First-principles data

According to MACE-MPA-0+D3(BJ) (machine-learned potential), tetragonal H4K4NiPt in No. 123 (-2% [110] uniaxial strain) has an energy relative to the unstrained structure of 0.859 meV per atom and an axial stress under uniaxial loading (tensile positive) of -0.699 GPa. At the DFT (LDA) level, cubic AgCoMnSn in No. 216 shows a magnetic moment per atom of 1.0 Bohr magnetons per atom. At the DFT-PBE level, hexagonal AsK3 in No. 194 shows a theoretical Eg^dir of 0.421 eV. According to DFT-PBE, tetragonal InN6Sc4Y in No. 99 (remark: doubtful: it includes the strain energy of another functional's geometry) has an E_f of -1.5 eV per atom. According to PBE0, cadmoselite (CdSe) has a theoretical bandgap of 2.0 eV. Experimentally, it has a band gap of 1.74 eV (α, 298 K). At the MACE-MPA-0 (machine-learned potential) level, orthorhombic Ag5CuIn2 in No. 25 shows an E_f of 0.0 eV per atom. At the MACE-MPA-0 (machine-learned potential) level, CrTi2HfN4 in Pmmm (remark: without LO-TO splitting) shows a highest phonon wavenumber at q = 0 (without LO–TO splitting) of 498 cm-1. According to DFT-r2SCAN, hexagonal Li8O6Ti in No. 185 has a K0 of 79 GPa. According to DFT (LDA), tetragonal B2N4ScY in No. 123 has a mean density of states in a window of roughly ±0.2 eV centred on EF of 0.250 states/eV per atom. According to DFT-PBEsol, tetragonal O6PbSr2Zr in No. 87 has an E_f of -2.6 eV per atom. According to vdW-DF-cx, monoclinic HfO6RuSr2 in No. 12 has a mean density of states in a window of roughly ±0.2 eV centred on EF of 0.287 states/eV per atom, a spin polarisation of the electronic states near the Fermi level of -93.91 % and a highest spin moment of any atom of 1.379 μ_B. According to DFT-PBE, monoclinic C6Hf2Ta3W in No. 8 (-1% (001) biaxial strain) has a mean density of states in a window of roughly ±0.4 eV centred on EF of 0.319 states/eV per atom, an energy relative to the unstrained structure of 4.519 meV per atom and an avg. in-plane stress (+ = tension) of -6.218 GPa. At the vdW-DF-cx level, monoclinic ordered W0.5Mo0.5PAs in No. 8 (+2% axial strain along [001] at fixed cross-section) shows a mean density of states in a window of roughly ±0.2 eV centred on EF of 0.207 states/eV per atom, an energy relative to the unstrained structure of 5.384 meV per atom and an axial stress under uniaxial loading (tensile positive) of 5.130 GPa. According to DFT-PBEsol, tetragonal ordered Ba0.5Sr0.5ZrO3 in No. 123 (+2.4% [001] uniaxial strain) has a me* of 0.49 m_0. At the SevenNet-l3i5 (machine-learned potential) level, rhombohedral ordered CaMg0.5Zn1.5O3 in No. 146 (remark: without LO-TO splitting) shows a highest phonon wavenumber at q = 0 (without LO–TO splitting) of 569 cm-1. At the PBE+D3(BJ) level, wurtzite GaN shows a theoretical Eg^dir of 1.716 eV. When it is measured, the band gap is 3.4 eV (wurtzite, optical). At the rev-vdW-DF2 level, an isolated sheet of PtS shows a work function of 5.3 eV. According to GFN1-xTB (tight binding), trigonal GeSi2Sn3 in No. 156 has a K0 of 68 GPa. According to DFT-PBEsol, cubic Fe3Ga in No. 221 (constrained to the Fe3Si lattice) has a lowest optical-branch frequency at the BZ center (negative for an imaginary mode) of 214.0 cm-1. At the HSE06@PBE level, monoclinic H2Na2OS in No. 6 shows a theoretical bandgap of 4.1 eV. According to AM05, an isolated sheet of ordered VS1.5Se0.5 has a theoretical bandgap of 0.0 eV. According to MACE-MPA-0 (machine-learned potential), VSbO5 in Amm2 has an atomic volume of 13 Å³/atom. At the MACE-MPA-0+D3(BJ) (machine-learned potential) level, monoclinic AlB3N3P in No. 8 shows an E_f of -0.6 eV per atom. According to PET-OMat-S (machine-learned potential), rhombohedral Co3Fe3Ge4Li in No. 160 (-0.5% (11-20) biaxial strain) has an atomic volume of 13 Å³/atom. At the DFT-PBEsol level, orthorhombic Al6CoNiRu4 in No. 65 (-1% (001) biaxial strain) shows an atomic volume of 13 Å³/atom. At the DFT-r2SCAN level, monoclinic ordered Ta0.5Nb0.5AsO5 in No. 6 shows a theoretical bandgap of 0.6 eV. According to MACE-MPA-0 (machine-learned potential), cubic FeMn2Sb in No. 216 has a polycrystalline longitudinal sound velocity of 4.743 km/s, an isotropic aggregate VS of 2.559 km/s and a θD^el of 356.5 K. According to GW (G0W0@LDA), cubic BaO3Ti in No. 221 has a theoretical bandgap of 3.2 eV. Measurements on it find a band gap of 3.41 eV (thermal gap from high-temperature equilibrium conductivity (above 600 C), conductivity minimum vs PO2). According to DFT-r2SCAN, orthorhombic Co2Mn3NiSi6 in No. 65 (constrained to the Mn3Co2NiGe6 lattice) has a mean density of states in a window of roughly ±0.4 eV centred on EF of 0.403 states/eV per atom, a spin polarisation of the electronic states near the Fermi level of -16.06 % and a highest spin moment of any atom of 2.284 μ_B. At the rSCAN level, hexagonal AlCNbTi in No. 187 shows a mean density of states in a window of roughly ±0.2 eV centred on EF of 0.323 states/eV per atom. At the DFT-PBE level, tetragonal MgNaSb in No. 129 (-3.6% biaxial strain parallel to (001), zero out-of-plane strain) (remark: doubtful) shows a static dielectric constant of 15. According to DFT-PBEsol, trigonal BePbSSe in No. 156 has an atomic volume of 24 Å³/atom.